compound, symmetry, case, expt., method, remark, result
cubic VO₂, Fm3̄m, -, "VO2 (phase not stated): Debye temperature 750 K (150 to 300 K, calorimetric, heat capacity)", PBE, -, energy relative to the I4/mmm structure 351.8 meV/atom; Poisson's ratio (Hill average) 0.319; longitudinal speed of sound in a polycrystal 8.831 km/s; transverse speed of sound in a polycrystal 4.554 km/s; elastic Debye temperature 732.1 K
w-BN, P6₃mc, "+1.5% (0001) biaxial strain, out-of-plane dimension fixed", "unstrained BN (hexagonal, P63/mmc): band gap 5.96 eV (indirect)", GFN1-xTB (tight binding), -, calculated band gap 9.30 eV
monoclinic AgGaTe₂, C2/m, -, AgGaTe2 (I-42d): formation enthalpy -140.2 kJ/mol, PBE, doubtful: it relaxed to a cell whose proportions differ from the given one's by over 8%, formation energy -0.14 eV/atom
rock-salt RbH, Fm-3m, +0.75% biaxial strain in the (001) plane, "unstrained RbH (Fm-3m): volume 27.35 Å³/atom (298 K, diffraction)", PBEsol, -, volume 26.1 Å³/atom
InBTeF4, F-43m, -, -, PBE, doubtful, density of states within about 0.2 eV of the Fermi level 0.077 states/eV per atom
TaMoS2Se2, P3m1, -, -, LDA, -, density of states within about 0.2 eV of the Fermi level 0.439 states/eV per atom
wurtzite ZnSe, P6₃mc, -, ZnSe (F-43m): formation enthalpy -163.2 kJ/mol (298 K), PBE+D4, -, formation energy -0.67 eV/atom
scheelite-type SrMoO₄, -, under +4.5% shear between [001] and [110], -, PBE, -, energy relative to the unstrained cell 2.913 meV/atom; shear stress 1.361 GPa